r2SCAN+D3(BJ) predicts that La₂YF₃Br₆ (C2/m) has a mean nearest-neighbour (NN) distance of lanthanum for a coordination number of 2 of 2.302 Å.
rVV10 gives 2H-TaS₂ (-1.5% biaxial strain in the (0001) plane) (remark: without LO-TO splitting) a highest optical phonon frequency at Γ of 387 cm^-1. When unstrained TaS2 (2H, P63/mmc) is measured, the highest zone-centre phonon is 404 cm⁻¹ (single crystal, 300 K, Raman spectroscopy).
HSE06 gives Mg₄IrPtAl₂ (P6̄m2) (remark: doubtful: it includes the strain energy of another functional's geometry) a formation enthalpy of -0.69 eV atom⁻¹.
GGA-PBEsol gives Pd7Cu (Fm-3m) a K0 of 200 GPa.
GGA-PBEsol gives Sn3PbSi2 (Imm2) (+1.2% biaxial strain in the (100) plane) a wavenumber of the lowest-lying optical phonon at the Brillouin zone centre (negative if imaginary) of 30.19 cm^-1.
GGA-PBEsol gives K5Li3O4 (P-43m) an average ε∞ of 3.292, a mean long-wavelength refractive index of 1.814 and a linear birefringence (e-ray index minus o-ray index) of 0.000.
GFN1-xTB (tight binding) predicts that TiPt₂S₂Se₄ (P3m1) (-1.5% biaxial strain in the (0001) plane, other dimensions held) (remark: doubtful: it relaxed to a cell whose proportions differ from the given one's by over 8%) has a wavenumber of the lowest-lying optical phonon at the Brillouin zone centre (negative if imaginary) of -47.43 cm^-1.
GGA-PBEsol gives wolframite-type NiWO₄ (remark: not the ground state) a formation enthalpy of -1.71 eV atom⁻¹. When it is measured, the formation enthalpy is -1127 kJ/mol.